{"compound": "CdI2-type silicon disulfide", "system": "+0.5% uniaxial strain along [11-20]", "method": "rev-vdW-DF2", "remark": "without LO-TO splitting", "maximum zone-center phonon frequency (no LO-TO splitting) [cm-1]": 556, "experiment": "unstrained SiS2 (bulk chain structure of edge-sharing tetrahedra, Ibam): highest zone-centre phonon 630 cm⁻¹ (Raman)"}
{"compound": "rubidium tetrabromozincate", "space_group": "I4/mmm", "method": "HSE06", "remark": "without LO-TO splitting", "maximum zone-center phonon frequency (no LO-TO splitting) [cm-1]": 160}
{"compound": "Sn2YMg", "space_group": "I4/mmm", "method": "PBEsol", "remark": "without LO-TO splitting", "maximum zone-center phonon frequency (no LO-TO splitting) [cm-1]": 230}
{"compound": "silver aluminium selenide", "space_group": "P-4m2", "system": "+0.75% biaxial strain in the (001) plane", "method": "PBEsol", "remark": "without LO-TO splitting", "maximum zone-center phonon frequency (no LO-TO splitting) [cm-1]": 380}